DFT results

Q: What does rigid-ion Morse (force field) give for SrCaZr2O6 [#121]?
A: The E_mix (ref. SrZrO3 and CaZrO3, both I4/mcm) is 2.173 meV atom⁻¹.

Task: estimate the r²SCAN result for the (101) surface of Nb2Cu [I4/mcm] (3.8 Å film).
Answer: surface energy σ 2.23 J m⁻²

Task: estimate the r²SCAN result for D022 TaNi3.
Answer: mean atomic volume 12.0 Å³ per atom
Experiment gives it a volume of 12.26 Å³/atom (diffraction).

Q: What does r2SCAN+rVV10 give for Ni substituting for Ta in wolframite-type GaTaO4 [P2/c] (1 in 4)?
A: The net spin magnetisation per cell is 1 μB and the max. atomic spin moment ms is 0.327 μB.

Q: What does r²SCAN give for a neutral N vacancy (VN) in Zr3InN2 [#194] (supercell size: 36 atoms, reference: pure elements)?
A: The E_f is 3.80 eV.

Task: estimate the GGA-PBEsol result for a (1 1 0)-oriented CsIF surface [#139] (9.3-Å-thick slab).
Answer: calculated lowest direct band-gap energy E_dir 2.221 eV

Q: What does HSE give for BaYF5 [#71]?
A: The mean atomic volume is 21.7 Å³ per atom.

Q: What does r²SCAN give for the (010) surface of Pb3S2Te [C2/c] (6.5 Å film)?
A: The surface energy σ is 0.50 J m⁻².

Task: estimate the HSE result for Ge substituting for Bi (site 2 of 2) in Ca2Bi2O7 [Imma] (1 in 8).
Answer: substitutional energy -1.02 eV

Task: estimate the PBEsol+DMFT result for a (0 0 1)-oriented Fe3Pt4Ni2 surface [#12] (7.6-Å-thick slab).
Answer: long-time d-shell moment in the paramagnet (maximum over sites) 2.963 μB and maximum short-time (τ = 0) d-shell moment 3.066 μB

Q: What does HLE16 give for Sr substituting for Ba in BaOsF6 [R-3m] (1 in 4)?
A: The net spin magnetisation per cell is 8.001 μB and the max. atomic spin moment ms is 1.696 μB.

Q: What does r²SCAN give for Au4Ag [I4/mmm] (remark: doubtful: the k-mesh, or the interpolation on it, may be too coarse)?
A: The lattice parameter a is 2.890 Å and the c is 20.90 Å.

Q: What does HSE give for a (1 0 0)-oriented YGeS surface [#139] (3.7-Å-thick slab)?
A: The electron work function is 4.44 eV.

Q: What does PBEsol+DMFT give for the (100) surface of TaPd3 [Pmmn] (4.5 Å film)?
A: The calculated band gap is 0.00 eV.

Task: estimate the rVV10 result for a two-dimensional structure of TiP2O6F2 [#164] (3-layer stack).
Answer: CBM effective mass 0.99 m0

Task: estimate the LAK result for a (1 1 0)-oriented CaBiO2Cl surface [#11] (10.2-Å-thick slab).
Answer: calculated band gap 3.56 eV